First-principles data

revPBE0 gives strontium orthogermanate [P21/m] a V/N of 16.3 Å³/atom.
PBEsol gives D022 TaNi3 [I4/mmm] (-1.2% biaxial strain in the (100) plane) a V/N of 11.8 Å³/atom. When unstrained TaNi3 (I4/mmm) is measured, the volume is 12.26 Å³/atom (diffraction).
MACE-MPA-0 (machine-learned potential) predicts that Al2B3As3Sb2 [Imm2] (remark: doubtful: it relaxed to a cell whose proportions differ from the given one's by over 8%) has a V/N of 18.9 Å³/atom.
SevenNet-l3i5 (machine-learned potential) gives AuGaS2 [I-42m] a V/N of 24.8 Å³/atom.
HISS+SOC predicts that La2GaGe [Fm-3m] has a V/N of 26.7 Å³/atom.
EAM (force field) gives Zr2AgAl [P4/mmm] (+1% uniaxial strain along [110]) a V/N of 20.6 Å³/atom.
HSE06+D3(BJ) gives ZrS3 [P21/m] (-3% uniaxial strain along [010]) a V/N of 19.4 Å³/atom.
r2SCAN gives zircon-type lutetium orthovanadate (+1.2% uniaxial strain along [001]) a V/N of 12.8 Å³/atom. Measurements on unstrained LuVO4 (I41/amd) find a volume of 12.80 Å³/atom (298 K, diffraction).
r2SCAN predicts that In3Bi2 [C2/m] has a V/N of 32.9 Å³/atom.
SevenNet-l3i5 (machine-learned potential) predicts that CaMnSi2O6 [R-3] (-3% uniaxial strain along [11-20]) has a V/N of 13.1 Å³/atom. As measured, unstrained CaMnSi2O6 (C2/c) has a volume of 11.65 Å³/atom (diffraction).
r2SCAN+rVV10 gives InGa2Te2Se [Cm] a V/N of 30.6 Å³/atom.
PBEsol predicts that SnGe5Si2 [Cmm2] (+1.5% biaxial strain in the (001) plane) has a V/N of 23.8 Å³/atom.
GFN1-xTB (tight binding) predicts that Pb2SeTe [P4/nmm] has a V/N of 28.1 Å³/atom.
HSE06 predicts that TaVMo2 [C2/m] has a V/N of 15.5 Å³/atom.
vdW-DF2 gives Cu2SnBr6 [R-3] (at 4 GPa) a V/N of 26.5 Å³/atom.
WC predicts that Sc2GaAlN4 [P4/mmm] (at 1.5 GPa) has a V/N of 10.2 Å³/atom.
PET-MAD-S 1.6 (machine-learned potential) predicts that CV2 [P-3m1] has a V/N of 10.7 Å³/atom. Measurements on CV2 (Pbcn) find a volume of 10.99 Å³/atom (diffraction).
LDA gives B1 magnesium selenide (+3% biaxial strain in the (110) plane) a V/N of 20.4 Å³/atom.
r2SCAN+SOC predicts that Mg2HgZn2Te5 [R3m] (at 2 GPa) has a V/N of 30.6 Å³/atom.
LAK gives L12 TiPt3 [Pm-3m] (+1% uniaxial strain along [111]) a V/N of 15.7 Å³/atom. As measured, unstrained TiPt3 (Pm-3m) has a volume of 14.80 Å³/atom (diffraction).
r2SCAN gives In7PAs6 [R3m] (at 6 GPa) a V/N of 25.8 Å³/atom.
r2SCAN+SOC gives Ca2BiBr [R-3m] (+1% uniaxial strain along [0001]) a V/N of 33.1 Å³/atom.
vdW-DF3-opt1 gives BaSrI4 [R-3m] a V/N of 43.3 Å³/atom.
WC predicts that AuPd [I41/amd] has a V/N of 15.9 Å³/atom.
HSE06 predicts that InAl4P3As2 [Imm2] (-2.4% biaxial strain in the (001) plane) has a V/N of 21.8 Å³/atom.
r2SCAN predicts that Mn2CoZn [P4mm] has a V/N of 13.5 Å³/atom.
PET-OMat-S (machine-learned potential) predicts that PtCu [Cmcm] has a V/N of 13.8 Å³/atom.
PBEsol+D3(BJ) gives lutetium stannate [C2/m] a V/N of 15.2 Å³/atom.
r2SCAN gives Pb2Si3 [R-3m] a V/N of 27.7 Å³/atom.
r2SCAN predicts that CuNbO3 [C2/m] has a V/N of 13.8 Å³/atom. Experimentally, it has a volume of 13.54 Å³/atom (diffraction).
HSE06 predicts that Y3Pd2Ga [P4/mmm] has a V/N of 22.1 Å³/atom.
PBEsol gives Nb6PtGa [Pm-3] a V/N of 16.8 Å³/atom.